Computed values

compound & symmetry & measured & method & cell volume per atom [Å^3/atom] \\
\hline
BaNiGe (barium nickel germanide) & Pnma & volume 25.03 Å³/atom (293 K, diffraction) & r²SCAN & 25 \\
LiMg14AlO16 (lithium magnesium aluminum oxide) & Pmmm & - & r²SCAN & 9 \\
In16Nb15MoO48 (indium niobium molybdenum oxide) & P1 & - & r²SCAN+rVV10 & 17 \\
FePd4 & I4/m & - & r²SCAN & 15 \\
Cu2GeTe2Se & Imm2 & - & r²SCAN & 25 \\
Bi3InTa4O16 (bismuth indium tantalum oxide) & P2 & - & r²SCAN+rVV10 & 13 \\
Pb15Zr16WO48 (lead zirconium tungsten oxide) & P1 & - & r²SCAN & 14 \\
Be15AlSi16As32 & I-4 & - & r²SCAN & 19 \\
beta-CaCr2O4 & - & volume 10.23 Å³/atom (diffraction) & r²SCAN & 10 \\
Ag2HgGeTeS3 & Cm & - & r²SCAN & 25 \\
intermetallic YAu4Zn6 & P-6m2 & - & r²SCAN & 18 \\
Fe2Pt & I4/mmm & - & r²SCAN & 13 \\
Cu2ZnIn2S5 & Cm & - & r²SCAN+rVV10 & 21 \\
ZrS3 (zirconium sulfide) & P2_1/m & - & HSE06+D3 & 20 \\
YIr3B2 & P6/mmm & YIr3B2 (C2/m): volume 13.18 Å³/atom (diffraction) & r²SCAN & 13 \\
alpha-quartz-type BAsO4 & - & volume 10.25 Å³/atom (diffraction) & r²SCAN & 10 \\